Simulation summary

DFT (PBE) predicts that a two-dimensional crystal of Pb<sub>3</sub>GeSe<sub>4</sub> (remark: doubtful) has a conduction band minimum below the vacuum level of 2.85 eV.
DFT-LDA gives MgZnO<sub>2</sub> in #166 (-1% isotropic strain within the (0001) plane) an atomic volume of 9.1 Å³ per atom.
GFN1-xTB (tight binding) predicts that Sn<sub>2</sub>Si<sub>3</sub>Ge<sub>5</sub> in #119 (+1.2% isotropic strain within the (001) plane) has an atomic volume of 25.1 Å³ per atom.
DFT (PBE) predicts that BaPbZr<sub>2</sub>O<sub>6</sub> in #123 (-3% uniaxial strain parallel to [110]) has a hole conductivity effective mass (directional harmonic mean) of 1.538 m_e.
DFT (PBE) gives Fe<sub>5</sub>Co<sub>2</sub> in #69 a density of states N(E) averaged over approximately E<sub>F</sub> ± 0.2 eV of 0.829 states/eV per atom, a spin polarization near E<sub>F</sub> of -13.57 % and a largest single-site spin moment (m<sub>max</sub>) of 2.648 μB.
PET-OMAD-S (machine-learned potential) gives CdSn3S2Se2 in R-3m (+1% biaxial strain in the (0001) plane) an atomic volume of 24.1 Å³ per atom.
DFT (PBEsol) gives HfZr<sub>2</sub>TiN<sub>4</sub> in #69 a density of states N(E) averaged over approximately E<sub>F</sub> ± 0.4 eV of 0.355 states/eV per atom.
DFT-LDA gives Sn<sub>2</sub>Ge<sub>5</sub>Si<sub>5</sub> in #156 (+3% uniaxial strain parallel to [11-20]) an atomic volume of 22.9 Å³ per atom.
DFT (PBEsol) gives a sheet of Sn3Se4S2 (+1% uniaxial strain in its plane, at right angles to a shortest lattice vector) a hole conductivity effective mass (directional harmonic mean) of 0.402 m_e, a strain energy of 0.670 meV atom⁻¹ and an in-plane uniaxial stress (+ tensile, − compressive) of 0.614 N/m.
DFT (PBEsol) gives YCrO3 in Pnma (+2.4% shear strain between [100] and [001]) (remark: not the ground state) a calculated band gap of 0.97 eV.
AM05 predicts that ThPdSn in #216 has a ν<sub>VRH</sub> of 0.317, a longitudinal wave speed c<sub>L</sub> in a polycrystal of 4.091 km s⁻¹, a transverse acoustic velocity v<sub>T</sub> in polycrystalline form of 2.118 km s⁻¹ and a Debye characteristic temperature from elastic data of 240.8 K. In experiments on ThPdSn (P63mc), the Debye temperature is 200 K (calorimetric, T^3 term of the relaxation heat capacity below 10 K).
DFT (PBE) predicts that YInSi<sub>2</sub>O<sub>7</sub> in #5 has a distance from indium to the closest atom in its first coordination shell of 2.182 angstrom and a longest In–neighbour distance in the first coordination sphere of 2.223 angstrom.
DFT (PBE) predicts that CoIn<sub>3</sub>Cu<sub>2</sub> in #99 (at 1.5 GPa) has an atomic volume of 17.9 Å³ per atom.
DFT-LDA gives CuAu-I-type Ga<sub>2</sub>AsSb (fixed Al<sub>2</sub>AsSb cell) an incompressibility of 60 GPa.
rev-vdW-DF2 predicts that TaW2MoSe8 in Pmm2 (+2% biaxial strain in the (010) plane, other dimensions held) has a calculated band gap of 0.00 eV.
r2SCAN meta-GGA predicts that ZrCrN<sub>2</sub> in #164 (remark: not the ground state) has a density of states N(E) averaged over approximately E<sub>F</sub> ± 0.2 eV of 0.245 states/eV per atom, a mean Fermi speed of 5.272 10⁵ m/s, a spin polarization near E<sub>F</sub> of 21.52 % and a largest single-site spin moment (m<sub>max</sub>) of 2.287 μB.
PBE0 predicts that anatase titania in #141 ([100], [001] shear strain component = +4.5%) has a calculated band gap of 4.37 eV. Experiment gives unstrained TiO2 (anatase, I41/amd) a band gap of 3.3 eV (approximate value).
SevenNet-0 (machine-learned potential) gives Ge2HfZrO6 in R3m a formation enthalpy of -2.50 eV per atom.
HSE03 predicts that a two-dimensional crystal of Bi<sub>2</sub>GaSbTe<sub>6</sub> (fixed Bi<sub>2</sub>InSbTe<sub>6</sub> cell) has a calculated band gap of 0.92 eV.
MEAM (force field) predicts that wurtzite aluminum nitride in #186 (-4.5% uniaxial strain parallel to [11-20]) has an atomic volume of 10.3 Å³ per atom. In experiments on unstrained AlN (P63mc), the volume is 10.43 Å³/atom (diffraction).
PW91 gives Gd<sub>2</sub>AuAs<sub>4</sub> in #115 a net magnetic moment μ of 2.01 μ_B/atom.
r2SCAN meta-GGA predicts that Mg<sub>3</sub>BiPAs<sub>2</sub> in #187 (at 2 GPa) has a lowest zone-center optical phonon frequency (negative if imaginary) of -26.70 cm-1.
DFT (PBEsol) gives Sc<sub>2</sub>InGaS<sub>6</sub> in #146 a Debye characteristic temperature from elastic data of 332.6 K.
r2SCAN meta-GGA gives hexagonal cadmium telluride a hole conductivity effective mass (directional harmonic mean) of 0.246 m_e. In the lab, CdTe (zincblende, F-43m) shows a hole mass of 0.66 m_e.